Simulation summary

r2SCAN+U gives monoclinic ZrV3O8 in Pc a V/N of 10 Å^3/atom.
HSE06 predicts that Cu12Si3S8 in Fm-3m has a V/N of 28 Å^3/atom.
HSE06 predicts that monoclinic KNaCaSiS4 in P2_1 has a V/N of 24 Å^3/atom.
r2SCAN predicts that calcite LuBO3 in R-3c has a V/N of 11 Å^3/atom. In experiments on LuBO3 (R-3c), the volume is 11.31 Å³/atom (diffraction).
r2SCAN+rVV10 gives BaKrF8 in P422 a V/N of 14 Å^3/atom.
PBEsol predicts that tetragonal LiRhCuSb in P4/nmm has a V/N of 14 Å^3/atom.
r2SCAN predicts that orthorhombic BaPd in Cmcm has a V/N of 31 Å^3/atom.
r2SCAN predicts that monoclinic AgMnSe2 in Cm has a V/N of 22 Å^3/atom.
r2SCAN+rVV10 predicts that tetragonal Cu2HgSnSe4 in P-4m2 has a V/N of 25 Å^3/atom. In experiments on Cu2HgSnSe4 (I-42m), the volume is 24.25 Å³/atom (diffraction).
r2SCAN predicts that tetragonal Y4GaS3 in I4/mmm has a V/N of 22 Å^3/atom.
r2SCAN predicts that Zr8Tc in R32 has a V/N of 22 Å^3/atom.
r2SCAN predicts that ZnAl2GeAs4 in I-42m has a V/N of 23 Å^3/atom.
r2SCAN gives trigonal CaNd3Sc4Te8 in P-3m1 a V/N of 29 Å^3/atom.
r2SCAN+rVV10 predicts that orthorhombic Mg3HgPo4 in Pmn2_1 has a V/N of 37 Å^3/atom.
HSE06 gives tetragonal Ba4Zr3TiO12 in I4mm a V/N of 14 Å^3/atom.
HSEsol predicts that monoclinic LiCuGe2Te3 in Cm has a V/N of 24 Å^3/atom.
r2SCAN predicts that Ti3O5 in Cmcm has a V/N of 12 Å^3/atom. Experiment gives Ti3O5 (Cmcm) a volume of 10.77 Å³/atom (diffraction).
HSE06 gives monoclinic Ga2Se5 in C2 a V/N of 30 Å^3/atom.
r2SCAN gives rhombohedral Ge2Mo2N5 in R3m a V/N of 11 Å^3/atom.
r2SCAN gives orthorhombic KCuTe4 in P2_12_12_1 a V/N of 33 Å^3/atom.
r2SCAN+rVV10 predicts that ZrSeS2 in P21/m has a V/N of 22 Å^3/atom.
r2SCAN gives GaO in P63/mmc a V/N of 13 Å^3/atom.
r2SCAN predicts that orthorhombic GaAl3N4 in Pmn2_1 has a V/N of 11 Å^3/atom.
r2SCAN+U predicts that Cu2HgO4 in I41/amd has a V/N of 12 Å^3/atom.